DFT results

We ran DFT-HSE06 on Bi1 I6 Na1 Tl2 [R3] and found that its theoretical max. energy gap near EF is 3.074 eV and its theoretical energy separation between the highest filled and lowest empty states is 3.074 eV.
When a Hf-for-Sn substitution (Hf_Sn) in 4H-tin(IV) sulfide (12.5% Hf) is calculated with DFT-HSE06, the theoretical max. energy gap near EF is 1.628 eV and the theoretical energy separation between the highest filled and lowest empty states is 1.628 eV. Experiment gives undoped SnS2 (4-layer polytype, P63mc) a band gap of 2.22 eV (optical absorption).
When a Ca-for-K substitution (Ca_K) in orthorhombic potassium niobium oxide (1 in 6) is calculated with DFT-HSE06, the theoretical max. energy gap near EF is 2.969 eV and the theoretical energy separation between the highest filled and lowest empty states is 0.000 eV.
When Se substituting for P in Al8PAs7 [R3] (1 in 4) is calculated with DFT-HSE06, the theoretical max. energy gap near EF is 0.976 eV and the theoretical energy separation between the highest filled and lowest empty states is 0.000 eV.
We ran DFT-HSE06 on a Fe-for-B substitution (Fe_B) in cubic boron arsenide (1 in 27) and found that its theoretical max. energy gap near EF is 0.524 eV, its theoretical energy separation between the highest filled and lowest empty states is 0.000 eV, its total spin magnetic moment of the cell is 1 Bohr magnetons and its maximum local spin moment is 1.790 Bohr magnetons. When undoped BAs (F-43m) is measured, the band gap is 1.8 eV (approximate value).
When double perovskite strontium aluminum niobate is calculated with DFT-HSE06, the theoretical max. energy gap near EF is 4.554 eV and the theoretical energy separation between the highest filled and lowest empty states is 4.554 eV.
We ran DFT-HSE06 on Al5 As2 In1 P4 [Pm] and found that its theoretical max. energy gap near EF is 2.116 eV and its theoretical energy separation between the highest filled and lowest empty states is 2.116 eV.
When a Cu-for-Mg substitution (Cu_Mg) in chalcopyrite magnesium germanium phosphide (1 in 10) is calculated with DFT-r2SCAN (remark: doubtful: a missing or small moment may come from starting with too little spin, or none), the theoretical max. energy gap near EF is 1.363 eV and the theoretical energy separation between the highest filled and lowest empty states is 0.000 eV. Experimentally, undoped MgGeP2 (sphalerite, F-43m) has a band gap of 2.0 eV.
We ran TASK on Sb substituting for S (site 3 of 3) in CsAgTeS3 [P21/c] (1 in 12) and found that its theoretical max. energy gap near EF is 1.233 eV and its theoretical energy separation between the highest filled and lowest empty states is 0.235 eV. As measured, undoped CsAgTeS3 (β-KAgTeS3 type) has a band gap of 2.4 eV.
We ran RS-DDH on Si5 Sn3 [I-42m] and found that its theoretical max. energy gap near EF is 0.893 eV and its theoretical energy separation between the highest filled and lowest empty states is 0.893 eV.
We ran DFT-HSE06 on neutral Se on the Te site (Se_Te) (site 4 of 6) in a sheet of Bi5 Sb1 Se3 Te6 (30-atom cell) and found that its theoretical max. energy gap near EF is 1.111 eV and its theoretical energy separation between the highest filled and lowest empty states is 1.111 eV.
We ran HSE06+D3(BJ) on Au1 Ga1 Te2 [P1] and found that its theoretical max. energy gap near EF is 0.437 eV and its theoretical energy separation between the highest filled and lowest empty states is 0.437 eV.
We ran DFT-HSE06 on Al1 B3 Ga3 N7 [R3m] and found that its theoretical max. energy gap near EF is 3.977 eV and its theoretical energy separation between the highest filled and lowest empty states is 3.977 eV.
When Al6 As5 P1 [C222] is calculated with DFT-PBEsol, the theoretical max. energy gap near EF is 1.266 eV and the theoretical energy separation between the highest filled and lowest empty states is 1.266 eV.
We ran DFT-HSE06 on neutral I on the Pt site (I_Pt) in a sheet of Ac1 I1 Pt1 (24-atom cell) and found that its theoretical max. energy gap near EF is 0.783 eV and its theoretical energy separation between the highest filled and lowest empty states is 0.000 eV.
We ran SCAN+rVV10 on Ag1 Br4 Cl1 Pb2 [C2/m] and found that its theoretical max. energy gap near EF is 2.198 eV and its theoretical energy separation between the highest filled and lowest empty states is 2.198 eV.